## Ca3VN3 (Cmcm)
r²SCAN results
B0: 94 GPa

## Ti3Fe3N (Fd-3m)
GGA-PBEsol results
mass density: 6.69 g/cm3
Fermi-level density of states: 1.08 per eV per atom

## ordered GdCu2Ge0.5Si1.5 (P4/mmm)
r2SCAN+rVV10 results
cell volume per atom: 15.9 Å³ per atom

## CsLuO2 (R-3m)
r²SCAN results
cell volume per atom: 17.8 Å³ per atom

## NaHSe (Ama2)
r²SCAN results
mass density: 2.27 g/cm3
ΔE vs. competing phases: 6 meV per atom
cohesion energy: 2.68 eV/atom

## S2O3Cl3 (P-1)
r2SCAN+D4 results
theoretical bandgap: 2.41 eV

## Na4LiF5 (I4/mmm)
GGA-PBE results
cell volume per atom: 12.2 Å³ per atom

## Ba2LuBiO6 (C2/m)
GGA-PBE results
cell volume per atom: 15.9 Å³ per atom

## orthorhombic K3SbS4
G0W0@r2SCAN, before the exciton results
theoretical G0W0 band gap without excitonic effects: 4.34 eV

## HoReB2 (Pnma)
GGA-PBE results
rigidity modulus: 138 GPa
tensile modulus: 340 GPa

## TiCuAu (Imm2)
r²SCAN results
rigidity modulus: 43 GPa
tensile modulus: 117 GPa

## NaMnTiF6 (P321)
r²SCAN results
cell volume per atom: 12.9 Å³ per atom

## ε-Ag2V4O11 (C2/m)
r2SCAN+rVV10 results
mass density: 4.98 g/cm3
ΔE vs. competing phases: -1 meV per atom
cohesion energy: 5.53 eV/atom

## TlInCl2 (R-3m)
DD-RSH-CAM with spin-orbit coupling results
theoretical lowest direct band-to-band transition energy minus band gap in DD-RSH-CAM: 0.02 eV

## Cu2NiSiO5 (C2/m)
r2SCAN+U results
largest atomic magnetic moment: 1.71 μ_B

## olivine-type Ca2GeO4
r²SCAN results
r2SCAN-calculated ε_inf: 3.01

## Zn4TlAs3 (Amm2)
r2SCAN+rVV10 results
formation energy from the elements: -0.15 eV/atom

## Rb2CuMnO4 (I-4)
GGA-PBE results
largest atomic magnetic moment: 1.49 μ_B
Js: 0.17 T
lowest energy among non-FM spin configurations, referenced to FM: 8 meV per magnetic atom

## Ag3GeO4 (P-43n)
r²SCAN results
formation energy from the elements: -0.76 eV/atom

## Li2CaGeO4 (Pc)
r²SCAN results
cell volume per atom: 12.2 Å³ per atom
experiment: Li2CaGeO4 (I-42m): volume = 10.89 Å³/atom (diffraction)

## Mn2Co4GaP (I41/amd)
r²SCAN results
largest atomic magnetic moment: 3.12 μ_B
Js: 1.32 T
Fermi-level spin polarization magnitude: 90 %
lowest energy among non-FM spin configurations, referenced to FM: 160 meV per magnetic atom

## WOBr3 (C2/m)
r2SCAN+U+rVV10 results
largest atomic magnetic moment: 0.42 μ_B
Js: 0.00 T
lowest energy among non-FM spin configurations, referenced to FM: -1 meV per magnetic atom

## CoTaO4 (I41md)
r2SCAN+U results
cell volume per atom: 10.9 Å³ per atom

## CsCo2Se2 (I4/mmm)
GGA-PBEsol results
cell volume per atom: 20.9 Å³ per atom

## Fe5SiO8 (R3m)
r2SCAN+U results
mass density: 4.97 g/cm3
ΔE vs. competing phases: 34 meV per atom

## Ca3GeN3 (R-3)
r²SCAN results
formation energy from the elements: -0.99 eV/atom

## In2Te3 (Cc)
r2SCAN+rVV10 results
cell volume per atom: 35.9 Å³ per atom
experiment: In2Te3 (F-43m): volume = 35.18 Å³/atom (diffraction)

## orthorhombic PdSe2
r2SCAN+rVV10, at 300 K with vibrations results
V(300 K) from r2SCAN with phonon contributions: 21.84 Å³ per atom
experiment: volume = 21.20 Å³/atom (diffraction)

## FeSbO4 (I41md)
HSE results
net spin moment: 0.00 μ_B/atom

## LuMnCo4 (Cmmm), transition: Curie
PBE linear response, Monte Carlo results
Curie temperature from linear-response exchange parameters: 895 K

## MgPtIn2 (Cmcm)
r²SCAN results
rigidity modulus: 21 GPa
tensile modulus: 58 GPa

## PbNi2F6 (P42/mnm)
r2SCAN+U results
largest atomic magnetic moment: 1.73 μ_B
Js: 0.00 T
lowest energy among non-FM spin configurations, referenced to FM: -64 meV per magnetic atom